Simulation summary

Compound & Symmetry & Method & Result & measured \\
\hline
grossular garnet Ca$_3$Al$_2$Si$_3$O$_{12}$ & - & r²SCAN & bulk modulus 171 GPa & bulk modulus 167.4 GPa (single crystal, single-crystal X-ray diffraction to 7.5 GPa) \\
double perovskite Sr$_2$AlTaO$_6$ & Fm-3m & PBE0 & volume per atom 11.8 Å³ per atom & - \\